Calculated properties

Calculations on the (11-20) surface of CdZnSe2 [R3m] (8.4 Å film) with PET-OMat-S+D3(BJ) (machine-learned potential) yield a surface energy per unit area of 0.44 J/m². Calculations on In-site Sn (site 1 of 3) in ordered InAs$_{0.8}$Sb$_{0.2}$ [I$\bar{4}$m2] (doped with 20% tin) with PBEsol yield a calculated highest occupied to lowest unoccupied eigenvalue gap of 0.000 eV. Calculations on Sb-site Bi in La$_{2}$Sb [I4/mmm] (site fraction 1/10) with r²SCAN yield a substitution energy of 0.50 eV. Calculations on Bi-site Cd in Ag$_{3}$Bi [Pm$\bar{3}$m] (site fraction 1/8) with LDA yield a cell parameter a of 4.215 Å, an average distance from the dopant site to its 12 nearest neighbors of 2.906 Å and a relative variation of the volume per atom of -1.505 %. Calculations on In$_{2}$Ga$_{2}$AlP$_{2}$As$_{3}$ [Cm] with r²SCAN yield an enthalpy of formation of -0.46 eV per atom. Calculations on a neutral vacancy on the O sublattice in rutile-type silicon dioxide (simulation box of 24 atoms) with r²SCAN yield a calculated largest energy gap near the Fermi level of 3.981 eV and a calculated highest occupied to lowest unoccupied eigenvalue gap of 3.981 eV. In experiments on undoped SiO2 (P42/mnm), the optical gap is 8.75 eV (single crystal, 290 K, optical absorption threshold). With r²SCAN, we obtain for a thin film exposing the (001) face of Au$_{4}$Ag (around 7 Å thick, {110} surface in the parent cubic setting, substitutional Pt on the outermost Au sites) an electronic DOS in a window of about ±0.2 eV centered on the Fermi energy of 0.598 states/eV per atom. Calculations on ordered AlP$_{0.5}$As$_{0.5}$ [R3m] with PBEsol yield a calculated largest energy gap near the Fermi level of 1.196 eV and a calculated highest occupied to lowest unoccupied eigenvalue gap of 1.196 eV. With vdW-DF-cx, we obtain for the (11$\bar{2}$0) surface of delafossite silver indium oxide [R$\bar{3}$m] (9.9 Å thick) (remark: doubtful: it includes the strain energy of another functional's geometry) a surface energy per unit area of 1.15 J/m². Calculations on zinc silicon nitride (ZnSiN$_{2}$) [P3m1] with PBE yield a hole eff. mass (directional harmonic avg.) of 0.644 mₑ. With PBE, we obtain for the (110) surface of ZrOs [Pm$\bar{3}$m] (13.9 Å thick) an average nearest-neighbor distance ⟨d$_{NN}$⟩ of 2.781 Å, a separation of the film's two opposite outermost atomic planes of 11.70 Å and a smallest interatomic separation of 2.673 Å. Calculations on Zn-site Al in ordered Hg$_{0.5}$Zn$_{0.5}$Te [R3m] (site fraction 1/7) with PBEsol yield a substitution energy of 0.77 eV. Calculations on the (10$\bar{1}$0) surface of 2H-gallium(III) arsenide (6.9 Å thick) with HSE06@PBE yield a calculated minimum direct band gap of 1.846 eV. Experiment gives bulk GaAs (F-43m) a band gap of 1.42 eV (300 K, bulk). Calculations on the (110) surface of lithium zinc phosphide (LiZnP) [F$\bar{4}$3m] (6.1 Å thick) with PBE0@PBE yield a VBM depth below vacuum of 5.19 eV. With PW91, we obtain for wurtzite ZnO [P63mc] a calculated band-gap energy of 0.82 eV. In experiments on it, the band gap is 3.3 eV (adamantine, 300 K). With LAK, we obtain for a sheet of ScNbN2Br2 [Pmm2] (2 layers) (remark: doubtful) a VBM depth below vacuum of 7.25 eV.